Calculated properties

According to PBEsol, Cs2AgSbCl6 double perovskite (space group Fm-3m) (remark: without LO-TO splitting) has a highest phonon wavenumber at q = 0 (without LO–TO splitting) of 269 1/cm. Experiment gives Cs2AgSbCl6 (Fm-3m) a highest zone-centre phonon of 288 cm⁻¹ (powder, Raman).

At the rev-vdW-DF2 level, ordered SnPbSTe0.5Se0.5 (space group Pm) shows a conduction-band effective mass of 0.22 mₑ.

According to PBEsol, ordered K1.5Rb0.5PdH2 (space group Amm2) (remark: doubtful) has an ε(0) of 10.3.

At the PET-OMAD-S (machine-learned potential) level, NbW (space group Cmmm) shows an average volume per atom of 16.5 Å3/atom.

At the r2SCAN level, RbHS (space group Cmcm) (-1% (001) biaxial strain) shows an ε(0) of 5.7.

According to HSE06, NbAu2 (space group P6/mmm) has an average volume per atom of 17.1 Å3/atom. In experiments on it, the volume is 16.89 Å³/atom (diffraction).

At the r2SCAN+D3(BJ) level, Cs2SnBrCl3I2 (space group Fmm2) shows a calculated min. direct gap of 1.376 eV.

At the rVV10 level, 3R-TaSe2 (at a pressure of 4 GPa) shows a DOS near EF (about ±0.2 eV) of 0.816 states/eV per atom and a ⟨vF⟩ of 2.730 10⁵ m/s.